Sr2NCl (R-3m): theory against experiment

Lattice constant a
- lab: 3.889 Å (powder diffraction)
- calculated, DFT (r2SCAN): 3.889 Å
- calculated, DFT-PBE: 3.913 Å
- calculated, DFT-PBEsol: 3.853 Å

Volume
- lab: 22.81 Å³/atom (diffraction)
- calculated, DFT (r2SCAN): 23.03 Å³/atom
- calculated, AM05: 22.81 Å³/atom
- calculated, optB88-vdW: 23.02 Å³/atom
- calculated, DFT (LDA): 21.59 Å³/atom
- calculated, optB86b-vdW: 22.67 Å³/atom
- calculated, PBE+D4: 23.04 Å³/atom
- calculated, CHGNet 0.3.0+D3(BJ) (machine-learned potential): 22.55 Å³/atom
- calculated, SevenNet-0 (machine-learned potential): 23.64 Å³/atom
- calculated, LAK: 23.45 Å³/atom
- calculated, DFT-PBE: 23.57 Å³/atom
- calculated, DFT-PBEsol: 22.45 Å³/atom
- calculated, PET-OMat-S+D3(BJ) (machine-learned potential): 22.69 Å³/atom
- calculated, PET-OMat-S (machine-learned potential): 23.57 Å³/atom
- calculated, PET-OMAD-S (machine-learned potential): 22.34 Å³/atom

Lattice constant c
- lab: 20.898 Å (powder diffraction)
- calculated, DFT-PBEsol: 20.95 Å
- calculated, DFT (r2SCAN): 21.1 Å
- calculated, DFT-PBE: 21.33 Å